Within MS2, gamma'-molybdenum monocarbide (space group P6₃/mmc) is found to have a polycrystalline shear modulus G of 134 GPa, a Young's modulus (isotropic average) of 357 GPa, an isotropic transverse contraction ratio of 0.332, an elastic stiffness constant C11 of 523 GPa, an elastic stiffness constant C12 of 180 GPa and an elastic stiffness constant C13 of 332 GPa. Measurements on MoC (phase not stated) find a Poisson's ratio of 0.2038 (298 K, sample density 7.60 g/cm3, not fully dense).
iridium diselenide (space group Pnma) was studied in HSEsol, where its calculated VBM–CBM gap equals 0.80 eV. In experiments on IrSe2 (Pnma), the optical gap is 1.0 eV (orthorhombic, polycrystal, p-type, approximate value).
RbTiO(PO4) (space group Pna21) was studied in revPBE+D3, where its E_form equals -2.54 eV atom⁻¹.
C14 TiCr₂ (space group P6₃/mmc) was studied in PBE, where its magnetic moment equals 0.00 Bohr magnetons per atom.
CsCl-type TiCo was studied in vdW-DF-cx, where its E_form equals -0.41 eV atom⁻¹. As measured, it has a formation enthalpy of -82.6 kJ/mol (298 K, direct synthesis calorimetry).
zirconium trichloride (space group P6₃/mcm) was studied in HSEsol, where its calculated smallest valence-to-conduction band separation at the same k-point equals 1.09 eV.
rock-salt uranium monoxide was studied in HSEsol, where its lattice parameter a equals 4.839 Å. As measured, UO (Fm-3m) has a = 4.92 Å (diffraction).
Within RPBE, kosmochlor (NaCrSi₂O₆) is found to have a spin magnetic moment μS on the chromium atom of 2.41 Bohr magnetons. In experiments on NaCrSi2O6 (C2/c), the ordered moment is 2.3 μB (for Cr).
Within revPBE+D3, aluminum arsenide (remark: without LO-TO splitting) is found to have a highest optical phonon frequency at Γ of 367 cm^-1. In the lab, it shows a highest zone-centre phonon of 363 cm⁻¹ (zinc blende, Raman).
fluorite calcium fluoride was studied in PBE, where its calculated smallest valence-to-conduction band separation at the same k-point equals 7.39 eV. In the lab, it shows a smallest direct gap of 12.1 eV (far-UV reflectance).
chalcopyrite cadmium silicon arsenide (space group I4̄2d) was studied in OFR2, where its calculated smallest valence-to-conduction band separation at the same k-point equals 0.88 eV. As measured, it has a band gap of 1.52 eV (chalcopyrite, 300 K, direct, undoped).
Within vdW-DF2, Sr₄V₂O₄(Se₂O₅)(SeO₃)₄ (space group Fdd2) is found to have an E_form of -1.98 eV atom⁻¹.
Within optB86b-vdW, CdIn2S4 (space group Fd-3m) is found to have a calculated smallest valence-to-conduction band separation at the same k-point of 1.21 eV. Experiment gives CdIn2S4 (Fd-3m) a smallest direct gap of 2.62 eV (300 K, absorption).
natisite-type Li₂TiGeO₅ (at the r²SCAN equilibrium geometry) was studied in G0W0@r²SCAN, where its calculated VBM–CBM gap equals 6.52 eV.
Within revPBE+D3, 1T-ferrous iodide (remark: D3 may have made this false) is found to have a lattice parameter a of 3.954 Å and a unit-cell edge length c of 6.511 Å. As measured, it has a = 4.05, c = 6.752 Å (trigonal layered CdI2-type, 300 K, powder X-ray diffraction).
Sc₅Si₃ (space group P6₃/mcm) was studied in LDA, where its E_form equals -0.83 eV atom⁻¹. Measurements on it find a formation enthalpy of -719.1 kJ/mol (solute-solvent drop calorimetry at 1473 K).